First-principles data

formula  space group  case  functional  volume [Å³ per atom]  experimental value
WMoS3Se  P3m1  -  rev-vdW-DF2  18.6  -
Tm2FeGa6Bi2  P4/mmm  -  DFT (PBE)  21.0  -
SnSi2Ge3  Cm  Imm2 order  DFT (PBEsol)  23.4  -
ordered Cd0.5Zn0.5S  R3m  -  DFT (PBE)  23.1  -
Ga6PN5  P31m  -  MACE-MPA-0 (machine-learned potential)  13.0  -
indium bismuthide (InBi)  Fm-3m  -  r2SCAN meta-GGA  30.7  InBi (P4/nmm): volume 29.88 Å³/atom (diffraction)
sodium hydroxide (NaOH)  P4/nmm  -  DFT (PBE)  14.8  NaOH (P21/m): volume 10.98 Å³/atom (diffraction)
CoPt2NiGe4  Pm  -  SevenNet-l3i5 (machine-learned potential)  15.1  -
Zr5TiN6  C2/m  +4.5% uniaxial strain along [001]  DFT-LDA  11.4  -
Sc2TaBiN4  P-6m2  +3% uniaxial strain along [1-100]  PET-OMAD-S (machine-learned potential)  12.2  -
In2GaAlN4  Cm  +1.6% biaxial strain in the (001) plane  DFT (PBEsol)  13.3  -
tellurium (Te)  P3121  -  rSCAN  36.2  volume 33.99 Å³/atom (diffraction)
chalcopyrite silver aluminium telluride  -  +3% uniaxial strain along [100]  DFT-LDA  29.1  unstrained AgAlTe2 (I-42d): volume 29.31 Å³/atom (diffraction)
PtNi3Ge2Si2  Pm  -  DFT (PBE)  13.8  -
MnCr2O4  F-43m  +2% biaxial strain in the (001) plane  DFT (PBEsol)  10.6  unstrained MnCr2O4 (Fd-3m): volume 10.72 Å³/atom (diffraction)
Li2CoMnO4  I-4m2  -  PW91  8.5  -
Sc2O2Se  I4/mmm  -  DFT (PBE)  15.1  -
Sc2Ge2Te5  P-3m1  -1% biaxial strain in the (11-20) plane  rev-vdW-DF2  28.1  -
molybdenum phosphide (MoP)  P-6m2  -  SCAN  14.3  volume 14.35 Å³/atom (diffraction)
HfWO5  Pmn21  +1% biaxial strain in the (100) plane  DFT (PBE)  14.7  -
chromium mononitride (CrN)  P63/mmc  -  SevenNet-l3i5 (machine-learned potential)  8.0  CrN (Fm-3m): volume 8.92 Å³/atom (diffraction)
Fe3Pt2Ni3  Pmmm  -0.5% biaxial strain in the (010) plane  EAM (force field)  11.6  -
CuAu-ordered AlInAs2  P-4m2  +1.6% uniaxial strain along [110]  PBEsol+D3  25.0  -
CoZn  P-6m2  +2.25% biaxial strain in the (0001) plane  CHGNet 0.3.0 (machine-learned potential)  12.7  -